Simulation summary

Crystal & Symmetry & System & observed & Theory & Remark & Calculated electronic band gap [eV] \\
\hline
SnZnSSe & R3m & - & - & vdW-DF-cx & - & 0.54 \\
W₃Mo₂N₅ & Cm & - & - & WC & - & 0.00 \\
L12 NbCo3 & Pm-3m & -2% biaxial strain in the (001) plane & - & SCAN & - & 0.00 \\
WC & R3m & - & WC (P-6m2): band gap 0 eV (a metal, no gap) & r2SCAN meta-GGA & - & 0.00 \\
CdPbSbCl & P3m1 & - & - & rev-vdW-DF2 & - & 0.00 \\
ZrGe₂SiO₈ & Pmmm & - & - & HSE06 hybrid DFT & - & 2.90 \\
GeSiO₄ & Cmmm & -1% uniaxial strain along [100] & - & HSE06@PBE & - & 5.11 \\
Cs₂S₃ & Cmc2₁ & +1.8% shear strain between [010] and [001] & - & HSE06@PBE & - & 2.40 \\
InGa₃Te₂Se₂ & P3m1 & - & - & revPBE+D3(BJ) & doubtful: the gap is so narrow that the bands may be crossed or inverted & 0.05 \\
LiAuSb & P4₂22 & - & - & r2SCAN meta-GGA & - & 0.00 \\
MgZnO₂ & P4̄m2 & -1.2% biaxial strain in the (001) plane & MgZnO2 (alloy, P63mc): band gap 4.5 eV (film) & GW (G₀W₀@PBE) & - & 3.61 \\
Na₅InS₄ & P2₁/m & +1.5% biaxial strain in the (010) plane & - & PBE0@PBE & - & 3.74 \\
SnGeO₂ & P4mm & - & - & GW (G₀W₀@PBE) & - & 1.20 \\
AlN & - & nanosheet & - & PW91 & - & 2.88 \\
FeAlF5 & Immm & +0.75% uniaxial strain along [010] & - & DFT (PBEsol) & - & 0.39 \\
GeHf₃O₈ & C2 & - & - & HSE06 hybrid DFT & - & 5.95 \\